PET-OMAD-S (machine-learned potential) run on Tl2TaNbS5O (space group Pmmm, #47) finished: volume = 21 Å³/atom
rigid-ion Morse (force field) run on TiO2 (space group P3221) finished: volume = 19 Å³/atom; vs measured: TiO2 (P42/mnm): volume 10.41 Å³/atom (diffraction)
GGA-PBE run on B2 ScCu finished: volume = 17 Å³/atom; vs measured: volume 17.26 Å³/atom (diffraction)
Stillinger-Weber (force field) run on Zn3S2Se (space group P3m1), +2% biaxial strain in the (0001) plane finished: volume = 21 Å³/atom
GGA-PBEsol run on Co3Ni3Cu2 (space group Pmm2, #25) finished: volume = 11 Å³/atom
GGA-PBE run on WP (tungsten phosphide) (space group P-6m2, #187), +1.5% biaxial strain in the (0001) plane finished: volume = 15 Å³/atom; vs measured: unstrained WP (Pnma): volume 14.39 Å³/atom (diffraction)
r²SCAN run on MgIn3 (space group Pm-3m, #221) finished: volume = 24 Å³/atom
SevenNet-0 (machine-learned potential) run on Fe6Co2PtNi3 (space group Pm, #6), +1.2% biaxial strain in the (001) plane finished: volume = 12 Å³/atom
DFT-LDA run on Ge3Bi2Te6 (space group R3m, #160) finished: volume = 29 Å³/atom; vs measured: volume 28.37 Å³/atom (diffraction)
GGA-PBE run on In3AlAs4 (space group Pm) finished: volume = 28 Å³/atom
GGA-PBE run on Sn4GeSi3 (space group Pmm2), +2.4% biaxial strain in the (010) plane finished: volume = 29 Å³/atom
GGA-PBE run on Sn2Al (space group I4/mmm, #139) finished: volume = 24 Å³/atom
PET-OMat-S (machine-learned potential) run on BiRuTi2O6 (space group R3, #146), at 5 GPa finished: volume = 11 Å³/atom
PET-MAD-S 1.6 (machine-learned potential) run on NaAlSi (space group P4/nmm), +0.75% uniaxial strain along [001] finished: volume = 21 Å³/atom; vs measured: unstrained NaAlSi (P4/nmm): volume 21.03 Å³/atom (diffraction)
PET-OMAD-S (machine-learned potential) run on LaAgSb2 (space group P4/nmm, #129) finished: volume = 25 Å³/atom
rigid-ion Morse (force field) run on ZnSiO3 (zinc metasilicate) (space group C2/m, #12) (remark: doubtful: it relaxed to a cell whose proportions differ from the given one's by over 8%) finished: volume = 11 Å³/atom; vs measured: ZnSiO3 (C2/c): volume 11.05 Å³/atom (diffraction)
GGA-PBEsol run on cubic potassium bismuthide finished: volume = 39 Å³/atom; vs measured: K3Bi (P63/mmc): volume 45.17 Å³/atom (diffraction)
GGA-PBEsol run on Li6CaCl8 (space group Fm-3m, #225) finished: volume = 19 Å³/atom
GGA-PBEsol run on ilmenite-type NaNbO3 (space group R-3) finished: volume = 13 Å³/atom; vs measured: volume 12.83 Å³/atom (diffraction)
GGA-PBEsol run on V2HfSi (space group Fm-3m, #225), +2% uniaxial strain along [001] (remark: doubtful) finished: volume = 14 Å³/atom
r²SCAN run on ZrCd3 (space group I4/mmm, #139) finished: volume = 21 Å³/atom; vs measured: ZrCd3 (P4/mmm): volume 20.99 Å³/atom (diffraction)
GGA-PBEsol run on K2TiWO6 (space group Amm2, #38) finished: volume = 12 Å³/atom
GGA-PBEsol run on Ba3SrTaNbO9 (space group P3m1, #156) finished: volume = 15 Å³/atom
MACE-MPA-0 (machine-learned potential) run on hexagonal Co2Ge (space group P63/mmc) finished: volume = 12 Å³/atom